Simulation summary

WZrS3Se [P3m1], at 6 GPa
functional: PW91
calculated Eg: 0.0 eV

cubic KCdF3 [Pm-3m], at 12 GPa
functional: GW (G₀W₀@PBE)
calculated Eg: 6.2 eV

HfO2 [P42/nmc], -1.5% uniaxial strain along [100]
functional: GW (G₀W₀@LDA)
calculated Eg: 6.4 eV
observed: unstrained HfO2 (P21/c): band gap 5.9 eV

Ba3Mo2O7 [I4/mmm], on the lattice of Ba3Zr2O7
functional: LDA
calculated Eg: 0.0 eV

FeNi3B2 [Fmm2]
functional: AM05
remark: not the ground state
calculated Eg: 0.0 eV

Ga2AlP2As [I-4m2]
functional: GGA-PBE
calculated Eg: 1.3 eV

YGa2AlO6 [Cm]
functional: GGA-PBE
calculated Eg: 3.0 eV

GeS, freestanding sheet
functional: HSE06@PBE
calculated Eg: 2.5 eV

MgZnO2 [P4/mmm], biaxially strained by +3% in the (001) plane
functional: LDA+U
calculated Eg: 1.9 eV
observed: MgZnO2 (alloy, P63mc): band gap 4.5 eV (film)

GdAg3B [Pm-3m], at the lattice parameters of GdRh3B
functional: revPBE
calculated Eg: 0.0 eV

Ni2PI [Cm]
functional: GGA-PBEsol
calculated Eg: 0.0 eV

InGaScAlO6 [R3], uniaxial [0001] strain of +3%
functional: GGA-PBE
calculated Eg: 2.8 eV

TiSiO4 [Cmmm], at the lattice parameters of GeSiO4
functional: HSE03
calculated Eg: 2.4 eV

TaW3S8 [Cm]
functional: PBE+D3(BJ)
calculated Eg: 0.0 eV

Si2GeSn [Cm], uniaxial [100] strain of -1%
functional: GGA-PBEsol
calculated Eg: 0.0 eV

SiO2 [Fd-3m], -0.5% biaxial strain in the (111) plane
functional: PBE0@PBE
calculated Eg: 7.9 eV
observed: unstrained SiO2 (phase not stated): band gap 9.0 eV (300 K)